Au5CuBi in P4/mmm, Ag substituting for Bi, 1 in 4 by r2SCAN -> cell parameter a 3.958 angstrom, cell parameter along the c axis 8.578 angstrom, mean dopant-site bond length (CN = 8) 2.918 angstrom, relative variation of the volume per atom -1.877 %
Sc3SiS2 in #12, substitutional Ti impurity at the Sc site (site 1 of 2), 1-in-15 replacement by r2SCAN -> cell parameter a 6.457 angstrom, cell length b 11.28 angstrom, cell parameter along the c axis 3.727 angstrom, mean dopant-site bond length (CN = 6) 2.597 angstrom, relative variation of the volume per atom -1.209 %
Sb2Se2Te in #166 by r²SCAN+D3(BJ) -> cell parameter a 4.114 angstrom, cell parameter along the c axis 29.49 angstrom [observed: a = 4.12, c = 29.5 Å (hexagonal, single crystal, approximate, end of single-phase solid solution range)]
Cs4AgI3 (cesium silver iodide) in #65 by HSE06 -> cell parameter a 11.08 angstrom, cell length b 15.64 angstrom, cell parameter along the c axis 5.523 angstrom
Nb6Mo5Co in C2/m by r2SCAN -> cell parameter a 7.813 angstrom, cell length b 13.58 angstrom, cell parameter along the c axis 4.512 angstrom
SrHfB2C2 in #164, substitutional O impurity at the C site, 1-in-8 replacement by r2SCAN -> cell parameter a 3.012 angstrom, cell parameter along the c axis 8.336 angstrom, mean dopant-site bond length (CN = 3) 1.986 angstrom, relative variation of the volume per atom 5.244 %
CaNi4O8 (calcium nickel oxide) in #166, substitutional P impurity at the O site (site 1 of 2), 1-in-16 replacement by r2SCAN -> cell parameter a 5.694 angstrom, cell parameter along the c axis 16.56 angstrom, mean dopant-site bond length (CN = 3) 2.211 angstrom, relative variation of the volume per atom 0.471 %
WCl3Br in #12, substitutional Se impurity at the Br site, 1-in-6 replacement by rVV10 -> cell parameter a 11.95 angstrom, cell length b 6.699 angstrom, cell parameter along the c axis 8.040 angstrom, mean dopant-site bond length (CN = 2) 2.554 angstrom, relative variation of the volume per atom -0.820 %
ordered Hf0.8Zr0.2S0.2Se1.8 in #156 by r²SCAN+D3(BJ) -> cell parameter a 3.747 angstrom, cell parameter along the c axis 30.83 angstrom
RbGaH2 (rubidium gallium hydride) in #62, substitutional In impurity at the Ga site, 1-in-16 replacement by r2SCAN -> cell parameter a 7.499 angstrom, cell length b 4.517 angstrom, cell parameter along the c axis 9.482 angstrom, mean dopant-site bond length (CN = 2) 1.852 angstrom, relative variation of the volume per atom 1.139 %
In5GaP4As2 in #115, substitutional Ge impurity at the In site (next to 2 As and 2 P), 1-in-10 replacement by r2SCAN -> cell parameter a 4.158 angstrom, cell parameter along the c axis 17.68 angstrom, mean dopant-site bond length (CN = 4) 2.475 angstrom, relative variation of the volume per atom -0.676 %
intermetallic Ir3CuZn4 in #139, substitutional Li impurity at the Zn site, 12.5% Li-doped by r2SCAN -> cell parameter a 4.203 angstrom, cell parameter along the c axis 11.92 angstrom, mean dopant-site bond length (CN = 8) 2.563 angstrom, relative variation of the volume per atom -1.121 %
ordered Mg0.25Cd0.75S in #115 by HSE06 -> cell parameter a 4.128 angstrom, cell parameter along the c axis 11.63 angstrom, D_calc 4.103 g/cm^3, average distance from each atom to its closest neighbor 2.514 angstrom, mean separation ⟨d⟩ between cadmium and its 4 closest neighbors 2.548 angstrom
In2AlN3 (indium aluminum nitride) in #8 by r2SCAN -> cell parameter a 12.53 angstrom, cell length b 3.380 angstrom, cell parameter along the c axis 8.082 angstrom
LiBaAs (lithium barium arsenide) in #187 by r2SCAN -> cell parameter a 4.527 angstrom, cell parameter along the c axis 4.596 angstrom
La3SnO3 (lanthanum tin oxide) in #2 by r2SCAN -> cell parameter a 3.976 angstrom, cell length b 7.507 angstrom, cell parameter along the c axis 11.23 angstrom
chalcopyrite AgGaSe2, substitutional Al impurity at the Ga site, 1-in-8 replacement by r2SCAN -> cell parameter a 6.017 angstrom, cell parameter along the c axis 10.98 angstrom, mean dopant-site bond length (CN = 4) 2.400 angstrom, relative variation of the volume per atom -0.141 %
ScIn2AlO6 (scandium indium aluminum oxide) in #146 by r2SCAN -> cell parameter a 5.284 angstrom, cell parameter along the c axis 14.08 angstrom
Au9AgIn2 in P4/mmm, Co substituting for Au (site 2 of 4), 1 in 18 by r2SCAN -> cell parameter a 4.128 angstrom, cell parameter along the c axis 12.57 angstrom, mean dopant-site bond length (CN = 12) 2.907 angstrom, relative variation of the volume per atom -1.191 %
MgCd5S2Te4 in #1, substitutional Hg impurity at the Cd site (site 4 of 5), 1-in-10 replacement by r2SCAN -> cell parameter a 4.450 angstrom, cell length b 7.742 angstrom, cell parameter along the c axis 11.81 angstrom, mean dopant-site bond length (CN = 4) 2.781 angstrom, relative variation of the volume per atom 0.159 %
Hf2Cr3Mn in R-3m, Zr substituting for Hf, 1 in 8 by r2SCAN -> cell parameter a 4.965 angstrom, cell parameter along the c axis 12.17 angstrom, mean dopant-site bond length (CN = 16) 2.951 angstrom, relative variation of the volume per atom 0.288 %
GaP (gallium phosphide) in #136 by r2SCAN -> cell parameter a 6.652 angstrom, cell parameter along the c axis 3.856 angstrom
SrSiO3 in #221, substitutional In impurity at the Sr site, 1-in-8 replacement by r2SCAN -> cell parameter a 3.655 angstrom, mean dopant-site bond length (CN = 12) 2.583 angstrom, relative variation of the volume per atom -0.221 %
intermetallic FeSn2 in #69 by PBEsol -> cell parameter a 5.246 angstrom, cell length b 9.101 angstrom, cell parameter along the c axis 9.118 angstrom
intermetallic Ba2SrGa in #123, substitutional K impurity at the Ba site, 1-in-16 replacement by r2SCAN -> cell parameter a 4.194 angstrom, cell parameter along the c axis 10.70 angstrom, mean dopant-site bond length (CN = 13) 4.073 angstrom, relative variation of the volume per atom 0.168 %
CdGa4Bi4S in Cm, Hg substituting for Ga (site 4 of 4), 1 in 12 by PBEsol -> cell parameter a 7.651 angstrom, cell length b 4.425 angstrom, cell parameter along the c axis 18.25 angstrom, mean dopant-site bond length (CN = 4) 2.815 angstrom, relative variation of the volume per atom 0.718 %
CaV2O6 (calcium vanadium oxide) in #12, substitutional Te impurity at the vanadium site, 16.7% Te-doped by PBEsol -> cell parameter a 10.25 angstrom, cell length b 3.684 angstrom, cell parameter along the c axis 7.226 angstrom, mean dopant-site bond length (CN = 5) 1.982 angstrom, relative variation of the volume per atom 1.631 %
WNi3 in Pm-3n, Pt substituting for Ni, 16.7% Pt by r2SCAN -> cell parameter a 4.642 angstrom, mean dopant-site bond length (CN = 14) 2.707 angstrom, relative variation of the volume per atom 6.250 %
Ta2W4Mo in Cm by r2SCAN -> cell parameter a 18.35 angstrom, cell length b 4.517 angstrom, cell parameter along the c axis 2.777 angstrom
SrBi2O4 (strontium bismuth oxide) in #12 by r²SCAN+rVV10 -> cell parameter a 19.22 angstrom, cell length b 4.327 angstrom, cell parameter along the c axis 5.992 angstrom, β angle of the conventional unit cell 93.56 deg [observed: a = 19.301, b = 4.356, c = 6.105 Å (X-ray powder diffraction, on the paper's own axes)]
L12 Pt3Ag in Pm-3m by r2SCAN -> cell parameter a 3.971 angstrom [observed: a = 3.88 Å (γ, L1_2 (AuCu3 type), composition approximate)]
NdCrO4 in I41/amd by PBEsol -> cell parameter a 7.246 angstrom, cell parameter along the c axis 6.304 angstrom, D_calc 5.223 g/cm^3, average distance from each atom to its closest neighbor 1.805 angstrom, minimum interatomic distance 1.691 angstrom [observed: a = 7.311, c = 6.402 Å (diffraction)]